{"compound": "Ca2PbCl6", "space_group": "P-3m1", "method": "LAK", "remark": "doubtful: it includes the strain energy of another functional's geometry", "formation energy [eV per atom]": -2.36}
{"compound": "ordered Zr0.5Ti0.5GeS4", "space_group": "Immm", "method": "r²SCAN", "remark": "doubtful: it includes the strain energy of another functional's geometry", "formation energy [eV per atom]": -0.79}
{"compound": "InBPSb", "space_group": "Pmm2", "method": "GGA-PBE", "formation energy [eV per atom]": 0.17}
{"compound": "In2NSb", "space_group": "P-4m2", "method": "GGA-PBEsol", "formation energy [eV per atom]": 0.25}
{"compound": "ordered GaP0.5As0.5", "space_group": "F-43m", "method": "PET-OMAD-S (machine-learned potential)", "formation energy [eV per atom]": -0.35}
{"compound": "HfRuP", "space_group": "P-62m", "method": "r²SCAN", "remark": "doubtful: it includes the strain energy of another functional's geometry", "formation energy [eV per atom]": -1.15}
{"compound": "NaBiZr2O6", "space_group": "Amm2", "method": "WC", "remark": "doubtful: it includes the strain energy of another functional's geometry", "formation energy [eV per atom]": -2.62}
{"compound": "Hf2Ru3N5", "space_group": "I4/mmm", "method": "DFT-LDA", "formation energy [eV per atom]": -0.90}
{"compound": "In4AsPN2", "space_group": "P-42m", "method": "PET-OMAD-S (machine-learned potential)", "formation energy [eV per atom]": 0.06}
{"compound": "Nb3V2CN4", "space_group": "Amm2", "method": "GGA-PBE", "remark": "doubtful: it includes the strain energy of another functional's geometry", "formation energy [eV per atom]": -0.98}
{"compound": "La2CdSn", "space_group": "Amm2", "method": "GGA-PBE", "formation energy [eV per atom]": -0.54}
{"compound": "Pt3S2Se4", "space_group": "C2/m", "system": "C2/m order with 44% unlike pairs", "method": "PET-OMAD-S (machine-learned potential)", "remark": "doubtful: it includes the strain energy of another functional's geometry", "formation energy [eV per atom]": -0.41}
{"compound": "LiBS2", "space_group": "I-42d", "method": "PET-OMAD-S (machine-learned potential)", "formation energy [eV per atom]": -0.85}
{"compound": "MgGe2Br6", "space_group": "P-3m1", "method": "MACE-MPA-0 (machine-learned potential)", "remark": "doubtful: it includes the strain energy of another functional's geometry", "formation energy [eV per atom]": -1.02}
{"compound": "PtHg4", "space_group": "Im-3m", "method": "revTPSS", "remark": "doubtful: it includes the strain energy of another functional's geometry", "formation energy [eV per atom]": -0.05, "experimental value": "formation enthalpy -82 kJ/mol (quoted)"}
{"compound": "TiHf2NbSe8", "space_group": "Cmm2", "method": "r²SCAN", "formation energy [eV per atom]": -1.17}
{"compound": "Au2ZnGeS4", "space_group": "I-42m", "method": "BLYP", "remark": "doubtful: it includes the strain energy of another functional's geometry", "formation energy [eV per atom]": -0.19}
{"compound": "ordered TaGe0.5Sn0.5", "space_group": "P-6m2", "method": "PET-MAD-S 1.6 (machine-learned potential)", "formation energy [eV per atom]": 1.27}
{"compound": "MgRuO3", "space_group": "C2/c", "method": "GGA-PBEsol", "remark": "doubtful: it includes the strain energy of another functional's geometry", "formation energy [eV per atom]": -1.58}
{"compound": "Ta6Mn16Si7", "space_group": "R-3m", "method": "GGA-PBE", "formation energy [eV per atom]": -0.41}
{"compound": "NbMo4", "space_group": "I4/mmm", "method": "r²SCAN", "remark": "doubtful: it includes the strain energy of another functional's geometry", "formation energy [eV per atom]": 0.30}
{"compound": "MnMo3", "space_group": "R-3m", "method": "PET-OMat-S (machine-learned potential)", "formation energy [eV per atom]": 0.10}
{"compound": "TiMoRu2Si2", "space_group": "Pmc21", "method": "GGA-PBEsol", "formation energy [eV per atom]": -0.64}
{"compound": "AgAu2Sn", "space_group": "Pmm2", "method": "GGA-PBE", "formation energy [eV per atom]": -0.07}
{"compound": "Ti3Co3Ge2Si", "space_group": "P-6", "method": "SevenNet-l3i5 (machine-learned potential)", "formation energy [eV per atom]": -0.70}
{"compound": "TaW2MoS8", "space_group": "P3m1", "method": "PBE+D3(BJ)", "formation energy [eV per atom]": -1.02}
{"compound": "ZrPd4AuZn2", "space_group": "R-3m", "method": "SevenNet-l3i5 (machine-learned potential)", "formation energy [eV per atom]": -0.53}
{"compound": "PtNi3SiGe3", "space_group": "Pm", "method": "MACE-MPA-0 (machine-learned potential)", "formation energy [eV per atom]": -0.40}
{"compound": "Ta3TiC4", "space_group": "Pm-3m", "method": "GGA-PBE", "formation energy [eV per atom]": -0.76}
{"compound": "B6N5As", "space_group": "Cm", "method": "PBE+D3", "formation energy [eV per atom]": -0.79}
{"compound": "rhombohedral BiAlO3", "space_group": "R3c", "method": "GGA-PBE", "formation energy [eV per atom]": -2.03}
{"compound": "cubic CsPbF3", "space_group": "Pm-3m", "method": "vdW-DF-C09", "remark": "doubtful: it includes the strain energy of another functional's geometry", "formation energy [eV per atom]": -2.72}